{"formula": "Cs3RbH4", "sg": "Pm-3m", "xc": "DFT (r2SCAN)", "ΔHf [eV/atom]": -0.26}
{"formula": "α-quartz GeO2", "sg": "P3_221", "xc": "SCAN", "remark": "doubtful: it includes the strain energy of another functional's geometry", "ΔHf [eV/atom]": -1.74, "observed": "formation enthalpy -550 kJ/mol (298 K, thermochemical tables)"}
{"formula": "MgCdZn2S4", "sg": "R3m", "xc": "PET-OMAD-S (machine-learned potential)", "ΔHf [eV/atom]": -0.90}
{"formula": "TaWS4", "sg": "Cm", "xc": "PBE+D3(BJ)", "ΔHf [eV/atom]": -1.07}
{"formula": "Cd3InGaGeO8", "sg": "Cm", "xc": "DFT-PBE", "remark": "doubtful: it includes the strain energy of another functional's geometry", "ΔHf [eV/atom]": -1.27}
{"formula": "SnCSi10", "sg": "C222", "xc": "DFT (LDA)", "remark": "doubtful: it includes the strain energy of another functional's geometry", "ΔHf [eV/atom]": 0.13}
{"formula": "C15 LaRu2", "sg": "Fd-3m", "xc": "PET-OMat-S (machine-learned potential)", "ΔHf [eV/atom]": -0.09}
{"formula": "TaNb2Ge6", "sg": "C222", "xc": "MACE-MPA-0 (machine-learned potential)", "ΔHf [eV/atom]": -0.32}